Simulation summary

Mo$_{2}$P$_{3}$ in P-6m2 by DFT (LDA) → D(E) averaged from about 0.4 eV below to about 0.4 eV above E$_{F}$ 0.218 states/eV per atom
Ti$_{3}$Nb$_{2}$CN$_{4}$ in I4mm, neutral N vacancy (VN) (site 2 of 4), 50-atom supercell by SOGGA → D(E) averaged from about 0.4 eV below to about 0.4 eV above E$_{F}$ 0.402 states/eV per atom
CdZn$_{4}$S$_{2}$Se$_{3}$ in Imm2, substitutional I on the S site (IS) (next to 4 Zn), 1/6 substitution by DFT (PBEsol) (remark: doubtful) → substitution energy 2.0 eV
Ba$_{3}$CaFe$_{2}$O$_{9}$ in P-3m1 by r2SCAN+rVV10 → maximum local spin moment 2.380 μB
Hf4ZrS6Se4 in P3m1 by HSE06+D3(BJ) → calculated widest DOS gap near the Fermi level E$_{F}$ 1.282 eV, calculated ε(lowest unoccupied) − ε(highest occupied) 1.282 eV
YScSb$_{2}$ in P-3m1, neutral Y vacancy (VY), 36-atom supercell by mBEEF → D(E) averaged from about 0.4 eV below to about 0.4 eV above E$_{F}$ 0.248 states/eV per atom
D024 TiPt$_{3}$ in P6$_{3}$/mmc by optB86b-vdW (remark: doubtful: the average over energy may be far from the value at the Fermi level itself, and can even change the other way) → D(E) averaged from about 0.4 eV below to about 0.4 eV above E$_{F}$ 0.598 states/eV per atom
MnFeS$_{2}$ in P-4m2, two-dimensional (2D) nanosheet, 4 ML by HSE06+D3(BJ) (remark: doubtful) → WF 5.8 eV
(110)-oriented W$_{3}$Ag$_{2}$ surface in C2/m, 8.4-Å-thick slab by rMS-RPBEl (remark: doubtful: it includes the strain energy of another functional's geometry) → surface energy per unit area 2.1 J/m²
VRuAg$_{2}$ in P4/nmm, neutral antisite Ru on the Ag sublattice (Ru$_\text{Ag}$) (next to 8 Ag and 4 Ru), 32-atom supercell by DFT (r2SCAN) → D(E) averaged from about 0.4 eV below to about 0.4 eV above E$_{F}$ 0.567 states/eV per atom
TiRh$_{2}$Ni in P4/mmm by DFT (PBEsol) → atomic volume 13 Å3/atom
Nb$_{3}$Au$_{2}$ in I4/mmm, substitutional Ag on the Au site (AgAu), 1/10 substitution by r2SCAN-L (remark: doubtful: it includes the strain energy of another functional's geometry) → substitution energy 0.6 eV
Ba$_{2}$SnBiO$_{6}$ in Fm-3m by MACE-MPA-0 (machine-learned potential) → atomic volume 16 Å3/atom
ScCuZnAl in F-43m, substitutional Ti on the Sc site (TiSc), 1/8 substitution by hybrid DFT (HSE06) (remark: doubtful: it includes the strain energy of another functional's geometry) → substitution energy 0.9 eV
(100)-oriented mercury sulfide surface in Pmmn, 8.4-Å-thick slab by hybrid DFT (HSE06) → calculated direct band gap 1.651 eV [lab value: bulk HgS (P3221): band gap = 2.0 eV]
Pd$_{4}$Au in Immm by r2SCAN+SOC → D(E) averaged from about 0.2 eV below to about 0.2 eV above E$_{F}$ 1.664 states/eV per atom
Mo$_{2}$SSe$_{2}$Te, substitutional Br on the S site (BrS) in a sheet, 16.7% Br-doped by r2SCAN+D3(BJ)-ATM (remark: doubtful: the cells may be in different spin or electronic states, so their differences needn't come from the stated change) → WF 3.7 eV
1T-tantalum disulfide in P-3m1, substitutional Ti on the Ta site (TiTa), 1/9 substitution by PET-OMAD-S (machine-learned potential) (remark: doubtful: it includes the strain energy of another functional's geometry) → substitution energy -0.9 eV
(001)-oriented Hf$_{2}$TaNbGe$_{2}$ surface in Immm, 22.0-Å-thick slab by DFT (r2SCAN) → average nearest-neighbor distance 2.746 Å, film thickness t from the outermost nuclear positions 19.38 Å, smallest interatomic separation 2.724 Å
CaPb in P4/mmm, (110) surface, 20.1 Å film by hybrid DFT (HSE06) → WF 3.0 eV
(11-20)-oriented SrSn$_{2}$Ge$_{2}$ surface in P-3m1, 9.6-Å-thick slab by DFT (LDA) → calculated bandgap 0.0 eV
(100)-oriented SrZn$_{2}$Al$_{2}$ surface in I4/mmm, 6.3-Å-thick slab by TM → WF 3.6 eV
CsKNa$_{2}$Te$_{2}$ in P4mm, substitutional Br on the Te site (BrTe) (site 2 of 2), 1/8 substitution by DFT (PBEsol) → calculated widest DOS gap near the Fermi level E$_{F}$ 1.696 eV, calculated ε(lowest unoccupied) − ε(highest occupied) 0.000 eV
Cu2Sb-type MnAlGe in P4/nmm, Ni substituting for Ge, 12.5% Ni by DFT (PBEsol) → a-axis lattice constant 3.798 Å, c-axis length 5.906 Å, average nearest-neighbor distance at the 9-coordinate dopant site 2.468 Å, change in average atomic volume -1.248 %
U2CrN3 in Immm, (010) surface, 5.5 Å film by DFT (LDA) → WF 3.0 eV
Na$_{3}$BrI$_{2}$ in Immm, neutral Na vacancy (VNa) (site 2 of 2), 30-atom supercell by DFT (LDA) → calculated widest DOS gap near the Fermi level E$_{F}$ 3.360 eV, calculated ε(lowest unoccupied) − ε(highest occupied) 0.000 eV
TiMo$_{2}$NbSe$_{8}$ in Pmm2, substitutional Te on the Se site (TeSe) (next to 1 Mo and 2 Ti), 1/16 substitution by hybrid DFT (HSE06) → D(E) averaged from about 0.4 eV below to about 0.4 eV above E$_{F}$ 0.405 states/eV per atom
(010)-oriented Sc$_{2}$PdCuAl$_{4}$ surface in Amm2, 10.3-Å-thick slab by r2SCAN+rVV10 → surface energy per unit area 1.9 J/m²
V$_{2}$MnBr$_{6}$ in C2/m, two-dimensional (2D) nanosheet, 1 ML by PBEsol+SOC (remark: not the ground state) → calculated bandgap 0.3 eV
(001)-oriented Ni$_{4}$ZnO$_{5}$ surface in Immm, 14.6-Å-thick slab by PBEsol+DMFT (remark: not the ground state) → largest paramagnetic-state d-shell local moment at long times 1.908 μB, maximum instantaneous local moment of a d shell 1.933 μB
A15 Nb3Ge in Pm-3n, Y substituting for Nb, 1 in 24 by r2SCAN+SOC → substitution energy 1.3 eV
(010)-oriented HfTi$_{2}$VO$_{8}$ surface in Immm, 9.8-Å-thick slab by HISS (remark: doubtful: the run may have ended in a false, metastable or unconverged electronic or spin state) → WF 6.4 eV